DFT results

Calculations on BiGaSO6 (P312, no. 149) with PET-OMat-S (machine-learned potential) yield a polycrystalline shear modulus in the Voigt-Reuss-Hill approximation of 69.79 GPa, a Young's modulus E in the Hill approximation of 181.9 GPa, an elastic constant C11 of 289.3 GPa, an elastic constant C12 of 133.2 GPa, an elastic constant C13 of 90.94 GPa and an elastic constant C33 of 209.4 GPa.
With MACE-MPA-0 (machine-learned potential), we obtain for Cs2SrMgBr6 (Fm-3m, no. 225) a polycrystalline shear modulus in the Voigt-Reuss-Hill approximation of 9.82 GPa, a Young's modulus E in the Hill approximation of 25.39 GPa, an elastic constant C11 of 39.24 GPa, an elastic constant C12 of 11.02 GPa, an elastic constant C44 of 7.68 GPa and a polycrystalline Poisson's ratio ν (Hill average) of 0.293.
With PET-OMat-S (machine-learned potential), we obtain for TiRu6Rh (Fm-3m, no. 225) a polycrystalline shear modulus in the Voigt-Reuss-Hill approximation of 124.8 GPa, a Young's modulus E in the Hill approximation of 322.2 GPa, an elastic constant C11 of 359.4 GPa, an elastic constant C12 of 204.3 GPa, an elastic constant C44 of 171.8 GPa and a polycrystalline Poisson's ratio ν (Hill average) of 0.290.
Calculations on Fe2Ni2Al (R-3m, no. 166) with PET-OMat-S (machine-learned potential) yield a polycrystalline shear modulus in the Voigt-Reuss-Hill approximation of 45.63 GPa, a Young's modulus E in the Hill approximation of 125.8 GPa, an elastic constant C11 of 309.8 GPa, an elastic constant C12 of 130.6 GPa, an elastic constant C13 of 87.41 GPa and an elastic constant C33 of 320.2 GPa.
With PET-OMat-S (machine-learned potential), we obtain for NbNiGe (P63mc, no. 186) a polycrystalline shear modulus in the Voigt-Reuss-Hill approximation of 77.82 GPa, a Young's modulus E in the Hill approximation of 202.1 GPa, an elastic constant C11 of 278.7 GPa, an elastic constant C12 of 125.9 GPa, an elastic constant C13 of 118.7 GPa and an elastic constant C33 of 226.3 GPa.
Calculations on magnesium orthogermanate (Mg2GeO4) (Cmc21, no. 36) with rigid-ion Morse (force field) yield a polycrystalline shear modulus in the Voigt-Reuss-Hill approximation of 55.70 GPa, a Young's modulus E in the Hill approximation of 151.0 GPa, a polycrystalline Poisson's ratio ν (Hill average) of 0.356, a v_L (polycrystal) of 7.380 km s⁻¹, a polycrystalline shear wave velocity of 3.494 km s⁻¹ and an elastic Debye temperature θ_D of 550.1 K. As measured, Mg2GeO4 (Pnma) has a transverse speed of sound of 4.22 km/s (polycrystal, 98.3% dense, 293 K, ultrasonic). As measured, Mg2GeO4 (olivine structure, Pnma) has a longitudinal speed of sound of 7.4 km/s (polycrystal, bulk density 3.97 g/cm3). As measured, Mg2GeO4 (spinel, Fd-3m) has a shear modulus of 110 GPa (single crystal, 298 K).
With PET-OMat-S (machine-learned potential), we obtain for Al3Se2S2 (C2/m) a polycrystalline shear modulus in the Voigt-Reuss-Hill approximation of 40.01 GPa, a Young's modulus E in the Hill approximation of 96.84 GPa, a frequency of the highest optical mode at Γ in the computed cell of 383.5 cm-1, a polycrystalline Poisson's ratio ν (Hill average) of 0.210, a v_L (polycrystal) of 5.414 km s⁻¹ and a polycrystalline shear wave velocity of 3.280 km s⁻¹.
Calculations on Li2MgGeSeS3 (P1) with DFT (PBEsol) yield a polycrystalline shear modulus in the Voigt-Reuss-Hill approximation of 15.30 GPa, a Young's modulus E in the Hill approximation of 40.62 GPa, a frequency of the highest optical mode at Γ in the computed cell of 393.2 cm-1, a mixing enthalpy with respect to I-4 Li2MgGeS4 and I-4 Li2MgGeSe4 of 2.359 meV/atom, a polycrystalline Poisson's ratio ν (Hill average) of 0.327 and a v_L (polycrystal) of 4.640 km s⁻¹.
Calculations on CaCrOS (Cmc21, no. 36) with SevenNet-l3i5 (machine-learned potential) (remark: doubtful: it relaxed to a cell whose proportions differ from the given one's by over 8%) yield a polycrystalline shear modulus in the Voigt-Reuss-Hill approximation of 14.73 GPa, a Young's modulus E in the Hill approximation of 39.95 GPa, a polycrystalline Poisson's ratio ν (Hill average) of 0.356, a v_L (polycrystal) of 4.669 km s⁻¹, a polycrystalline shear wave velocity of 2.207 km s⁻¹ and an elastic Debye temperature θ_D of 276.0 K.
With SevenNet-0 (machine-learned potential), we obtain for FeNi2Te4 (C2/m, no. 12) a polycrystalline shear modulus in the Voigt-Reuss-Hill approximation of 18.49 GPa, a Young's modulus E in the Hill approximation of 51.19 GPa, a polycrystalline Poisson's ratio ν (Hill average) of 0.384, a v_L (polycrystal) of 3.495 km s⁻¹, a polycrystalline shear wave velocity of 1.517 km s⁻¹ and an elastic Debye temperature θ_D of 187.4 K.
With DFT (r2SCAN), we obtain for In2SnS (I-42d) a polycrystalline shear modulus in the Voigt-Reuss-Hill approximation of 17.77 GPa, a Young's modulus E in the Hill approximation of 46.95 GPa, an elastic constant C11 of 55.51 GPa, an elastic constant C12 of 38.37 GPa, an elastic constant C13 of 35.58 GPa and an elastic constant C33 of 62.61 GPa.
With DFT (PBEsol), we obtain for Ge7S5Se2 (R-3m) a polycrystalline shear modulus in the Voigt-Reuss-Hill approximation of 52.14 GPa, a Young's modulus E in the Hill approximation of 125.3 GPa, an elastic constant C11 of 135.7 GPa, an elastic constant C12 of 28.54 GPa, an elastic constant C13 of 46.63 GPa and an elastic constant C33 of 116.0 GPa.
With Stillinger-Weber (force field), we obtain for ordered Hg0.2Zn0.8S0.2Te0.8 (R3m, no. 160) a polycrystalline shear modulus in the Voigt-Reuss-Hill approximation of 21.54 GPa, a Young's modulus E in the Hill approximation of 57.74 GPa, an elastic constant C11 of 90.49 GPa, an elastic constant C12 of 47.47 GPa, an elastic constant C13 of 42.86 GPa and an elastic constant C33 of 95.00 GPa.
Calculations on ordered Ge0.2Si0.8 (Imma, no. 74) with PET-OMAD-S (machine-learned potential) yield a polycrystalline shear modulus in the Voigt-Reuss-Hill approximation of 48.03 GPa, a Young's modulus E in the Hill approximation of 120.9 GPa, a polycrystalline Poisson's ratio ν (Hill average) of 0.258, a calculated Vickers hardness (empirical relation) of 7.253 GPa, a v_L (polycrystal) of 7.014 km s⁻¹ and a polycrystalline shear wave velocity of 4.005 km s⁻¹. Experiment gives Ge0.2Si0.8 (alloy, Fd-3m) a Young's modulus of 141 GPa (polycrystal, n-type, spark plasma sintered, nanoindentation), a Poisson's ratio of 0.235 (polycrystal, n-type, ball milled and hot pressed) and a nanoindentation hardness of 13.7 GPa (polycrystal, n-type, spark plasma sintered).
Calculations on Ti5TaSb2 (P-4m2, no. 115) with PET-OMat-S (machine-learned potential) yield a polycrystalline shear modulus in the Voigt-Reuss-Hill approximation of 33.12 GPa, a Young's modulus E in the Hill approximation of 90.69 GPa, an elastic constant C11 of 195.8 GPa, an elastic constant C12 of 80.88 GPa, an elastic constant C13 of 71.54 GPa and an elastic constant C33 of 200.9 GPa.
With PET-MAD-S 1.6 (machine-learned potential), we obtain for ZnMg3SeTe2S (Pm) a polycrystalline shear modulus in the Voigt-Reuss-Hill approximation of 18.68 GPa, a Young's modulus E in the Hill approximation of 49.20 GPa, a frequency of the highest optical mode at Γ in the computed cell of 327.8 cm-1, a mixing enthalpy with respect to Pmm2 ZnMg3SeTe3 and Pmm2 ZnMg3SeS3 of 23.84 meV/atom, a polycrystalline Poisson's ratio ν (Hill average) of 0.317 and a v_L (polycrystal) of 4.288 km s⁻¹.
Calculations on MgSnP2O8 (C2/m, no. 12) with SevenNet-0 (machine-learned potential) yield a polycrystalline shear modulus in the Voigt-Reuss-Hill approximation of 51.82 GPa, a Young's modulus E in the Hill approximation of 125.4 GPa, a polycrystalline Poisson's ratio ν (Hill average) of 0.210, a v_L (polycrystal) of 6.048 km s⁻¹, a polycrystalline shear wave velocity of 3.664 km s⁻¹ and an elastic Debye temperature θ_D of 527.5 K.
Calculations on CaMgPtGe2 (I-4m2, no. 119) with PET-OMat-S (machine-learned potential) yield a polycrystalline shear modulus in the Voigt-Reuss-Hill approximation of 35.32 GPa, a Young's modulus E in the Hill approximation of 91.37 GPa, an elastic constant C11 of 108.3 GPa, an elastic constant C12 of 43.86 GPa, an elastic constant C13 of 56.82 GPa and an elastic constant C33 of 142.4 GPa.
With rVV10, we obtain for Hg3Sb2BrCl (P1, no. 1) a polycrystalline shear modulus in the Voigt-Reuss-Hill approximation of 8.28 GPa, a Young's modulus E in the Hill approximation of 21.83 GPa, a frequency of the highest optical mode at Γ in the computed cell of 230.7 cm-1 and a polycrystalline Poisson's ratio ν (Hill average) of 0.319.
Calculations on FeWB4 (Immm) with PET-OMat-S (machine-learned potential) yield a polycrystalline shear modulus in the Voigt-Reuss-Hill approximation of 147.2 GPa, a Young's modulus E in the Hill approximation of 375.4 GPa, a polycrystalline Poisson's ratio ν (Hill average) of 0.275, a v_L (polycrystal) of 7.082 km s⁻¹, a polycrystalline shear wave velocity of 3.943 km s⁻¹ and an elastic Debye temperature θ_D of 646.4 K.
Calculations on RuAl2 (I4/mmm, no. 139) with PET-OMAD-S (machine-learned potential) yield a polycrystalline shear modulus in the Voigt-Reuss-Hill approximation of 108.9 GPa, a Young's modulus E in the Hill approximation of 268.0 GPa, an elastic constant C11 of 281.1 GPa, an elastic constant C12 of 114.9 GPa, an elastic constant C13 of 112.4 GPa and an elastic constant C33 of 254.8 GPa.
With rVV10, we obtain for CrBr2Cl (P1, no. 1) a polycrystalline shear modulus in the Voigt-Reuss-Hill approximation of 12.28 GPa, a Young's modulus E in the Hill approximation of 31.20 GPa, a max. atomic spin moment m_s of 2.802 μ_B and a polycrystalline Poisson's ratio ν (Hill average) of 0.271.
Calculations on Mg3ScGaO6 (R3m, no. 160) with MACE-MPA-0 (machine-learned potential) yield a polycrystalline shear modulus in the Voigt-Reuss-Hill approximation of 55.57 GPa, a Young's modulus E in the Hill approximation of 147.3 GPa, an elastic constant C11 of 219.5 GPa, an elastic constant C12 of 117.1 GPa, an elastic constant C13 of 93.77 GPa and an elastic constant C33 of 218.2 GPa.
Calculations on CsSrTlI6 (P312) with DFT (PBEsol) yield a polycrystalline shear modulus in the Voigt-Reuss-Hill approximation of 1.72 GPa, a Young's modulus E in the Hill approximation of 4.77 GPa, an elastic constant C11 of 14.20 GPa, an elastic constant C12 of 10.81 GPa and an elastic constant C13 of 6.47 GPa.